DFT results

crystal & symmetry & case & functional & remark & result & experimental value \\
\hline
GaNbO4 & P21/c & - & PBEsol & - & hole eff. mass (directional harmonic avg.) 1.511 m_e & - \\
Mn3NiCu2Al6 & P2/m & - & LDA & - & magnetization M 0.5 Bohr magnetons per atom & - \\
Sn2PbSi & R3m & -1% uniaxial strain along [0001] & r2SCAN & - & density of states within about 0.2 eV of the Fermi energy 0.086 states/eV per atom; E_strain 0.842 meV atom⁻¹; axial stress under uniaxial loading (tensile positive) -0.803 GPa & - \\
H2MnO2 & - & atomically thin sheet, -1% biaxial strain in its plane & HSE06 & - & highest spin moment of any atom 4.598 Bohr magnetons & - \\
NiCoB2 & P2_1/m & -1.5% uniaxial strain along [100] & SCAN & - & calculated bandgap 0.0 eV & - \\
Mg3Zn5O8 & Cm & -1.5% uniaxial strain along [100], other dimensions held & PBEsol & - & calculated bandgap 1.5 eV & - \\
CuMnO2 & P-1 & +1.5% biaxial strain in the (001) plane & PBEsol & - & maximum distance from Mn to its first-shell neighbors 1.935 Å; out-of-plane strain normal to (001) -0.842 % & - \\
CdZn3O4 & P-43m & - & PBEsol & - & calculated minimum direct energy gap 0.228 eV & CdZn3O4 (alloy, P63mc): band gap 2.46 eV (film, near-band-edge luminescence) \\
cubic La2O3 & - & +2.4% biaxial strain in the (111) plane & PBEsol & - & minimum optical phonon frequency ω_min at the Γ point (imaginary modes negative) 76.49 cm^-1; average electronic part of the relative permittivity 4.318; static refractive index n(0) averaged over directions 2.078; double refraction (ne − no) 0.017 & unstrained La2O3 (P-3m1): electronic permittivity 4 (refractive index squared), refractive index 2 \\
simple cubic As & - & - & PBE+D3(BJ) & - & compression modulus 86 GPa & As (R-3m): bulk modulus 63.1 GPa (298 K) \\
Rb5AgSe3 & P-62m & - & revPBE+D3(BJ) & doubtful & hole eff. mass (directional harmonic avg.) 2.655 m_e & - \\
Sn2SSe3 & C2/m & +2% biaxial strain in the (100) plane & PBE+D3(BJ) & - & electron effective mass 0.26 m_e & - \\
Sr2FeNbO6 & P4/mmm & - & r2SCAN & - & density of states within about 0.2 eV of the Fermi energy 0.139 states/eV per atom; degree of spin polarisation around EF -49.41 %; highest spin moment of any atom 4.017 Bohr magnetons & - \\
TiNbSe4 & Cmmm & - & MACE-MPA-0 (machine-learned potential) & without LO-TO splitting & highest Γ-point phonon frequency 245 cm^-1 & - \\
Al2GeGa5 & P3m1 & - & r2SCAN & - & ρ_calc 4.510 g cm⁻³; average nearest-neighbour interatomic distance 2.534 Å; a-axis lattice constant 4.165 Å; c-axis lattice parameter 11.65 Å; mean first-shell distance at the Al site 2.627 Å & - \\
LaGa5Al2O12 & R3 & - & PBEsol & - & ρ_calc 6.002 g cm⁻³; average nearest-neighbour interatomic distance 1.933 Å; a-axis lattice constant 5.081 Å; c-axis lattice parameter 27.23 Å; average La-site bond length (6 nearest neighbors) 2.411 Å & - \\
TmCrTeO6 & P-31c & - & PBE+U & - & V/N 12 Å³ per atom & - \\
La3Mn3Al2C2 & P-4m2 & at 8 GPa & PBEsol & - & volumetric change -10.28 % & - \\
LiAlSn2O6 & R3 & - & rigid-ion Morse (force field) & - & arithmetic mean of the Voigt and Reuss shear moduli 72.71 GPa; Hill-averaged Young's modulus 190.9 GPa; elastic stiffness constant C11 315.1 GPa; elastic stiffness constant C12 118.6 GPa; elastic stiffness constant C13 94.95 GPa; elastic stiffness constant C33 287.0 GPa & - \\
CdZn7Te8 & R3m & -1% biaxial strain in the (0001) plane & PET-OMAD-S (machine-learned potential) & - & E_strain 1.756 meV atom⁻¹; half-trace of the in-plane stress tensor (compression negative) -0.985 GPa & - \\
AuCuSn2 & Pnnm & - & PBEsol & - & density of states within about 0.2 eV of the Fermi energy 0.328 states/eV per atom & - \\
CsCl-type CsI & Pm-3m & - & PBEsol+D3(BJ) & - & electron effective mass 0.46 m_e & electron mass 0.42 m_e (CsCl type, band mass, not polaron mass) \\
cubic double perovskite Ba2FeMoO6 & - & - & PBEsol & - & density of states within about 0.2 eV of the Fermi energy 0.199 states/eV per atom; degree of spin polarisation around EF -100 %; highest spin moment of any atom 3.569 Bohr magnetons & ordered moment 4.1 μB (for Fe, 10 K, neutron powder diffraction) \\
GeSb2Se4 & - & sheet, +2% uniaxial strain in its plane, at right angles to a shortest lattice vector, other dimensions held & RPBE & doubtful & workfunction 4.8 eV & - \\